First-principles data

We ran DFT-LDA on bismuth selenide bromide (BiSeBr) in #11 (+1.12% shear deformation between [010] and [100]) and found that its theoretical direct band gap is 1.225 eV. Experiment gives BiSeBr (Pnma) a smallest direct gap of 1.54 eV (film, room-temperature photoluminescence peak).

We ran DFT-LDA on Cs2SeF2Br2Cl2 in #69 and found that its conduction-band effective mass is 0.47 m_e.

When Ra4Sr2Se5S in #12 is calculated with DFT (PBEsol), the static εr is 16.4.

When Ba3Zr2PbO9 in P-3m1 (-2.25% biaxial strain in the (0001) plane) is calculated with DFT (PBEsol), the strain energy Es is 13.19 meV/atom and the mean biaxial stress (tension positive) is -6.423 GPa.

When Pb2CaMoO6 in C2/m (on the lattice of Ba2CaMoO6) is calculated with HISS, the theoretical bandgap energy is 2.74 eV.

When AgCuAl4 in P4/mmm is calculated with rev-vdW-DF2, the mean density of states in a window of roughly ±0.4 eV centred on EF is 0.269 states/eV per atom.

When wurtzite indium monoantimonide (uniaxially strained by +1.5% along [0001], zero transverse strain) is calculated with r2SCAN meta-GGA, the ⟨dNN⟩ is 2.847 angstrom, the minimum first-shell coordination distance d_min of Sb is 2.847 angstrom and the longest Sb–X distance (X = first-shell neighbor) is 2.872 angstrom.

We ran WC on Li6YLuP4 in #12 (keeping the Li6YLuAs4 lattice) and found that its theoretical direct band gap is 0.351 eV.

We ran WC on V2TiSiC4 in #156 and found that its volume per atom is 11.4 Å³ per atom.

We ran r2SCAN meta-GGA on Hf2SiGeO8 in #119 and found that its ΔEf is -3.12 eV/atom.

When Pb3HgSe4 in #123 is calculated with DFT (PBEsol), the volume per atom is 27.0 Å³ per atom.

When InBiO2 in #166 is calculated with DFT (PBEsol), the ΔEf is -1.25 eV/atom.

We ran HISS on XA-type Fe2CoSi ((001) plane strained biaxially by +1.5%, remaining dimensions unchanged) (remark: doubtful: the run may have ended in a false, metastable or unconverged electronic or spin state; without LO-TO splitting) and found that its highest optical phonon frequency at Γ is 299 cm-1.

When InAlN2 in #26 ((010)-plane biaxial strain: -0.8%) is calculated with HSE06 hybrid DFT, the theoretical direct band gap is 2.551 eV. Experiment gives Al0.5In0.5N (alloy, wurtzite, P63mc) an optical gap of 2.56 eV (film, sputtered on sapphire, degenerate n-type 10^20-10^21 cm-3, Burstein-Moss shifted).

When NaInO2 in R-3m is calculated with CAM-B3LYP, the theoretical bandgap energy is 6.58 eV. Experimentally, it has a band gap of 3.9 eV (rhombohedral delafossite, powder, diffuse reflectance spectroscopy).

We ran AM05 on MnCdSe2 in R-3m (remark: doubtful: it includes the strain energy of another functional's geometry) and found that its ΔEf is -0.25 eV/atom.

When Cr8Al3B in #89 is calculated with LAK, the mean density of states in a window of roughly ±0.4 eV centred on EF is 0.821 states/eV per atom.

We ran HSE06 hybrid DFT on K2AgRhF6 in #225 and found that its theoretical direct band gap is 3.841 eV.

We ran HSE06 hybrid DFT on WMoPtAl in #216 and found that its volume per atom is 15.1 Å³ per atom.

When Zn4Se3Te in Cm is calculated with DFT (PBEsol), the elastic-constant Debye temperature TD is 254.9 K.

We ran DFT-LDA on GaAl2As2Sb in #119 (at a pressure of 3 GPa) and found that its theoretical direct band gap is 1.154 eV.

We ran optB88-vdW on Cs2AgRhCl6 in #164 and found that its GH is 6.29 GPa, its aggregate Young's modulus Y (VRH) is 16.61 GPa, its elastic stiffness c11 is 34.90 GPa, its elastic stiffness c12 is 11.37 GPa and its elastic stiffness c13 is 4.74 GPa.

When AlN in F-43m (-1.5% uniaxial strain along [111], other dimensions held) is calculated with r2SCAN meta-GGA, the ⟨dNN⟩ is 1.874 angstrom, the minimum first-shell coordination distance d_min of Al is 1.874 angstrom and the longest Al–X distance (X = first-shell neighbor) is 1.884 angstrom.

We ran DFT (PBEsol) on KZnP in P4/nmm and found that its volume per atom is 21.9 Å³ per atom. Experiment gives KZnP (P63/mmc) a volume of 24.48 Å³/atom (diffraction).

When MoSi in P4/nmm is calculated with PET-OMAD-S (machine-learned potential), the softest optical mode frequency at q = 0 (negative if unstable) is 207.1 cm-1.

We ran rVV10 on ZrTiSnS6 in P3m1 (-1% uniaxial strain along [11-20]) (remark: doubtful: the cells may differ in a second way, such as a distortion that only some of them made, so their differences needn't come from the stated change) and found that its softest optical mode frequency at q = 0 (negative if unstable) is 23.28 cm-1.

We ran r2SCAN meta-GGA on YScAg2S4 in Cmm2 and found that its volume per atom is 20.6 Å³ per atom.

We ran DFT (PBEsol) on gamma-trisilicon tetranitride in #227 (uniaxial [001] strain of +0.8%) and found that its strain energy Es is 0.700 meV/atom and its σ_uniaxial (tensile > 0) is 3.439 GPa.

When Cd2Zn4Se3Te3 in #156 is calculated with HSE06 hybrid DFT, the theoretical direct band gap is 0.947 eV.

When CsK2InCl6 in R3 (+2% biaxial strain in the (0001) plane, other dimensions held) is calculated with r2SCAN meta-GGA, the ⟨dNN⟩ is 2.760 angstrom, the minimum first-shell coordination distance d_min of K is 3.115 angstrom and the longest K–X distance (X = first-shell neighbor) is 3.355 angstrom.

When NaBrF2 in #194 (uniaxial [0001] strain of -1%) is calculated with DFT (PBEsol), the volume per atom is 18.3 Å³ per atom.

We ran optB88-vdW on SrRh2B2N in I4/mmm (at 10 GPa) and found that its volume per atom is 12.2 Å³ per atom.